{"compound": "trigonal HgTe", "space_group": "P3_221, #154", "method": "HSE06", "lattice parameter a [Å]": 4.716, "lattice parameter c [Å]": 10.34}
{"compound": "rhombohedral ordered Sc0.625In0.375N", "space_group": "R3m, #160", "system": "Pb_In (site 1 of 3), 1/9 substitution", "method": "r2SCAN", "lattice parameter a [Å]": 3.242, "lattice parameter c [Å]": 63.12, "⟨d_NN⟩ (dopant site, 6-fold coordination) [Å]": 2.411, "per-atom volume change ΔV/V_0 [%]": 1.117}
{"compound": "trigonal Hg2CdTe3", "space_group": "P3m1, #156", "system": "Au_Hg (site 3 of 4), 1/12 substitution", "method": "r2SCAN", "lattice parameter a [Å]": 4.631, "lattice parameter c [Å]": 22.62, "⟨d_NN⟩ (dopant site, 4-fold coordination) [Å]": 2.728, "per-atom volume change ΔV/V_0 [%]": -1.259}
{"compound": "Ba3In2O6", "space_group": "I4/mmm", "method": "r2SCAN", "lattice parameter a [Å]": 4.207, "lattice parameter c [Å]": 21.65, "experimental value": "a = 4.192, c = 21.689 Å (diffraction)"}
{"compound": "ZnMoO4", "space_group": "P2/c", "system": "Na substituting for Mo, 1 in 4", "method": "r2SCAN", "remark": "doubtful: the cell may not be fully relaxed", "lattice parameter a [Å]": 4.623, "⟨d_NN⟩ (dopant site, 4-fold coordination) [Å]": 2.235, "per-atom volume change ΔV/V_0 [%]": 4.332}
{"compound": "triclinic CdPb2S2Se", "space_group": "P1, #1", "system": "P_Se, 1/5 substitution", "method": "r2SCAN", "lattice parameter a [Å]": 4.210, "lattice parameter b [Å]": 4.330, "lattice parameter c [Å]": 9.106, "⟨d_NN⟩ (dopant site, 6-fold coordination) [Å]": 2.899, "per-atom volume change ΔV/V_0 [%]": -2.721}
{"compound": "tetragonal VSc2O5", "space_group": "I-4, #82", "method": "r2SCAN", "lattice parameter a [Å]": 7.775, "lattice parameter c [Å]": 14.54, "experimental value": "a = 7.79, c = 14.605 Å (296 K, diffraction)"}
{"compound": "chalcopyrite CdSiAs2", "space_group": "I-42d, #122", "system": "Tl_Cd, 12.5% Tl-doped", "method": "r2SCAN", "lattice parameter a [Å]": 5.970, "lattice parameter c [Å]": 10.90, "⟨d_NN⟩ (dopant site, 4-fold coordination) [Å]": 2.765, "per-atom volume change ΔV/V_0 [%]": 1.361}
{"compound": "Co2PdNi", "space_group": "P-6m2", "method": "PBEsol", "lattice parameter a [Å]": 2.567, "lattice parameter c [Å]": 16.32}
{"compound": "inverse perovskite Ba3SiO", "method": "r2SCAN", "lattice parameter a [Å]": 7.638, "lattice parameter b [Å]": 10.75, "lattice parameter c [Å]": 7.534, "experimental value": "a = 7.581, b = 10.706, c = 7.543 Å (orthorhombic inverse perovskite, ceramic, 300 K, powder XRD, on the paper's own axes)"}
{"compound": "tetragonal CuNiRhTa", "space_group": "I-4m2, #119", "system": "Ru_Rh, 12.5% Ru-doped", "method": "r2SCAN", "lattice parameter a [Å]": 3.821, "lattice parameter c [Å]": 7.271, "⟨d_NN⟩ (dopant site, 12-fold coordination) [Å]": 2.657, "per-atom volume change ΔV/V_0 [%]": 0.088}
{"compound": "cinnabar-type HgSe", "method": "r2SCAN", "lattice parameter a [Å]": 4.418, "lattice parameter c [Å]": 9.907}
{"compound": "LaAg2Sn", "space_group": "P63/mmc", "system": "Pb substituting for Sn, 1 in 8", "method": "r2SCAN", "lattice parameter a [Å]": 4.823, "lattice parameter c [Å]": 9.638, "⟨d_NN⟩ (dopant site, 6-fold coordination) [Å]": 2.999, "per-atom volume change ΔV/V_0 [%]": 0.451}
{"compound": "Cd3Zn5Se8", "space_group": "Pmm2", "method": "r2SCAN", "lattice parameter a [Å]": 4.109, "lattice parameter b [Å]": 4.109, "lattice parameter c [Å]": 23.58}
{"compound": "bixbyite In2O3", "space_group": "Ia-3", "system": "Pb substituting for In (site 1 of 2), 1 in 16", "method": "r2SCAN", "lattice parameter a [Å]": 10.21, "⟨d_NN⟩ (dopant site, 6-fold coordination) [Å]": 2.273, "per-atom volume change ΔV/V_0 [%]": 1.497}
{"compound": "monoclinic ScGeSbTe4", "space_group": "Cm, #8", "method": "r2SCAN", "lattice parameter a [Å]": 13.76, "lattice parameter b [Å]": 5.989, "lattice parameter c [Å]": 12.11}
{"compound": "NbPtGe", "space_group": "P-6m2", "method": "r2SCAN", "lattice parameter a [Å]": 4.331, "lattice parameter c [Å]": 2.949, "ρ [g/cm^3]": 12.50, "mean nearest-neighbour distance [Å]": 2.635, "separation of the closest pair of atoms [Å]": 2.501}
{"compound": "cubic SnPtTi6", "space_group": "Pm-3, #200", "system": "Au_Pt, 1/4 substitution", "method": "r2SCAN", "lattice parameter a [Å]": 5.127, "⟨d_NN⟩ (dopant site, 12-fold coordination) [Å]": 2.879, "per-atom volume change ΔV/V_0 [%]": 0.499}
{"compound": "hexagonal GaNiZr", "space_group": "P-62m, #189", "system": "Y_Zr, 1/9 substitution", "method": "r2SCAN", "lattice parameter a [Å]": 6.912, "lattice parameter c [Å]": 3.425, "⟨d_NN⟩ (dopant site, 11-fold coordination) [Å]": 2.928, "per-atom volume change ΔV/V_0 [%]": 1.321}
{"compound": "rhombohedral Al4NiGdGe2", "space_group": "R-3m, #166", "method": "PBEsol", "lattice parameter a [Å]": 4.066, "lattice parameter c [Å]": 30.73, "experimental value": "a = 4.095, c = 30.973 Å (polycrystal, Guinier powder X-ray diffraction)"}
{"compound": "monoclinic In6N2P3As", "space_group": "Cm, #8", "method": "r2SCAN", "lattice parameter a [Å]": 6.869, "lattice parameter b [Å]": 11.95, "lattice parameter c [Å]": 6.889}
{"compound": "tetragonal Pd3CrTi4", "space_group": "P4/mmm, #123", "method": "PBEsol", "lattice parameter a [Å]": 2.920, "lattice parameter c [Å]": 13.79, "ρ [g/cm^3]": 7.950, "mean nearest-neighbour distance [Å]": 2.663, "separation of the closest pair of atoms [Å]": 2.530}
{"compound": "Ba2PdZn4Ge3", "space_group": "C222", "method": "PBEsol", "lattice parameter a [Å]": 6.258, "lattice parameter b [Å]": 6.302, "lattice parameter c [Å]": 10.44}
{"compound": "Ni3Ge", "system": "(100)-oriented film, ~9 Å thick", "method": "PBEsol", "lattice parameter a [Å]": 3.589, "lattice parameter b [Å]": 6.808, "mean nearest-neighbour distance [Å]": 2.412, "z_max − z_min of the atomic positions [Å]": 7.228}